- Au: BLYP bulk modulus 135 GPa [expt.: bulk modulus = 167 GPa (fcc, ultrasonic)]
- β-Si3N4 (P63/m), -1.2% biaxial strain in the (0001) plane: GGA-PBEsol lowest optical phonon at the zone centre (negative if imaginary) 165.2 cm⁻¹